| Compound | Space group | Case | Theory | Remark | Result | experimental value |
|---|---|---|---|---|---|---|
| SrMgAl4 | #191 | ε_[11-20] = -1%, uniaxial | PBEsol | doubtful: the k-mesh, or the interpolation on it, may be too coarse | lowest optical phonon at the zone centre (negative if imaginary) 101.1 cm⁻¹ | - |
| Mn2FePd | #25 | at a pressure of 4 GPa | PBEsol | doubtful | net magnetic moment 0.27 μB/atom | - |
| ZrWIr6 | #187 | - | HISS+SOC | - | volume 14.6 Å³/atom | - |
| ilmenite NiTiO3 | R-3 | -1% uniaxial strain along [0001] | B3LYP | not the ground state | volume 10.3 Å³/atom | unstrained NiTiO3 (R-3): volume = 10.11 Å³/atom (diffraction) |
| InAlB2Sb4 | #25 | - | r2SCAN | - | density of states within about 0.2 eV of the Fermi level 0.037 states/eV per atom | - |
| TiNbRu2 | #63 | - | r2SCAN+SOC | doubtful: the average over energy may be far from the value at the Fermi level itself, and can even change the other way | density of states within about 0.2 eV of the Fermi level 0.993 states/eV per atom | - |
| NbW2Mo9 | Immm | -1.5% biaxial strain in the (010) plane | r2SCAN | - | density of states within about 0.4 eV of the Fermi level 0.529 states/eV per atom; energy relative to the unstrained cell 10.73 meV/atom; mean in-plane stress, positive in tension -7.370 GPa | - |
| In2GaAl2N5 | #119 | - | evGW@r2SCAN | - | calculated band gap 2.21 eV | - |
| AgInGa2 | Pmm2 | on the lattice of AgInSn2 | PBEsol | doubtful | density of states within about 0.2 eV of the Fermi level 0.510 states/eV per atom; mean Fermi velocity 7.799 10⁵ m/s | - |
| SnPbGe4 | Imm2 | +6.75% shear strain between [010] and [100] | HSE06 | - | density of states within about 0.2 eV of the Fermi level 0.104 states/eV per atom; energy relative to the unstrained cell 9.360 meV/atom; shear stress 1.599 GPa | - |
| InAl3P2As2 | #115 | - | LDA | - | volume 22.3 Å³/atom | - |
| RbCu3O2 | #164 | - | TASK | - | calculated band gap 2.20 eV | - |